Calculated properties

In3GaAl4P8 in No. 6, neutral phosphorus vacancy (V_P) (site 2 of 8), calculated in a cell of 32 atoms by HSE06 => theoretical widest gap near the Fermi level 0.475 eV, theoretical gap between filled and empty levels 0.000 eV
Ba4HfO6 in No. 167, tantalum substituting for hafnium (Ta_Hf), 1/4 substitution by HSE06 => theoretical widest gap near the Fermi level 3.803 eV, theoretical gap between filled and empty levels 0.435 eV, net spin moment of the cell 1 μB, largest spin moment on one atom 0.266 μB
KCuBi2S4 in No. 4 by DSH+SOC => theoretical widest gap near the Fermi level 0.932 eV, theoretical gap between filled and empty levels 0.932 eV
scheelite-type CaMoO4, arsenic substituting for oxygen (As_O), 1/16 substitution by PBEsol (remark: doubtful) => theoretical widest gap near the Fermi level 0.898 eV [observed: undoped CaMoO4 (tetragonal scheelite, I41/a): band gap = 4.5 eV (single crystal, optical absorption)]
Cd5ZnS2Te4 in Pm, neutral Zn interstitial, 24-atom cell by HISS => theoretical widest gap near the Fermi level 0.845 eV
Cu2GaAlO4 in No. 164 by r²SCAN => theoretical widest gap near the Fermi level 1.703 eV, theoretical gap between filled and empty levels 1.703 eV [observed: CuAl0.5Ga0.5O2 (alloy, R-3m): band gap = 2.84 eV (optical absorption)]
Sc7NiI12 in No. 148, neutral scandium vacancy (V_Sc) (10-fold site), calculated in a cell of 40 atoms by HSE06 (remark: doubtful) => theoretical widest gap near the Fermi level 0.599 eV
LuTaO4 in No. 12, sulfur substituting for oxygen (S_O) (next to 1 Lu and 2 Ta), 1/24 substitution by PBEsol => theoretical widest gap near the Fermi level 2.946 eV, theoretical gap between filled and empty levels 2.946 eV